Mg3Se2SnTe2 [R3m], +2.4% biaxial strain in the (11-20) plane | GGA-PBEsol | volume: 25.3 Å³/atom
CuMg2S4Sc [I-42m] | HSE | volume: 22.0 Å³/atom
Cd4HgSe5TeZn [Cm] | Stillinger-Weber (force field) | volume: 27.8 Å³/atom
omega-phase Ti, +0.5% uniaxial strain along [0001] | TPSS | volume: 16.7 Å³/atom; vs experiment: unstrained Ti (P63/mmc): volume 17.66 Å³/atom (diffraction)